DFT results

compound & symmetry & theory & result & measured \\
\hline
potassium holmium copper selenide KHo₂CuSe₄ & Cmcm & DFT (r2SCAN) & mean atomic volume 25.2 Å3/atom & volume = 25.16 Å³/atom (diffraction) \\
In$_{2}$Sr$_{3}$P$_{4}$ & Pnnm & DFT (r2SCAN) & mean atomic volume 27.1 Å3/atom & - \\
CrGeS$_{3}$ & R$\bar{3}$ & r2SCAN+rVV10 & theoretical density 3.79 g cm⁻³; E$_{compound}$ − E$_{competing}$ phases 30 meV atom⁻¹; energy of cohesion 4.07 eV atom⁻¹ & - \\
Cr4AlB6 & Cmmm & DFT (r2SCAN) & computed energy gap 0.00 eV & - \\
Sc3WO7 & C2221 & r2SCAN+U with the gap of HSE06, with independent particles & imaginary part of the film's refractive index at 248 nm 0.69; index of refraction of the film at 248 nm 2.71 & - \\
WZr$_{3}$N$_{6}$ & Cmc2$_{1}$ & DFT (r2SCAN) & mean atomic volume 12.5 Å3/atom & - \\
AlGaZnO$_{4}$ & Imma & hybrid DFT (HSE06) & computed smallest direct gap 5.16 eV & - \\
Ga$_{2}$MgSiAs$_{4}$ & I$\bar{4}$2m & hybrid DFT (HSE06) & computed energy gap 1.53 eV & - \\